{"formula": "C15 CaAl2", "sg": "Fd-3m", "expt.": "Young's modulus = 85.5 GPa (nanoindentation), C11 = 97 GPa", "xc": "rev-vdW-DF2", "mean density of states in a window of roughly ±0.2 eV centred on EF [states/eV per atom]": 0.474, "G_Hill [GPa]": 40.70, "Hill-averaged Young's modulus [GPa]": 97.00, "stiffness matrix element C11 [GPa]": 106.1, "stiffness matrix element C12 [GPa]": 25.61, "stiffness matrix element C44 [GPa]": 41.01}
{"formula": "rutile GeO2", "sg": "P4_2/mnm", "case": "biaxial ε∥ = -1%, (001) plane", "expt.": "unstrained GeO2 (rutile, P42/mnm): band gap = 4.68 eV (10 K, optical absorption)", "xc": "PBE", "computed band gap [eV]": 1.28}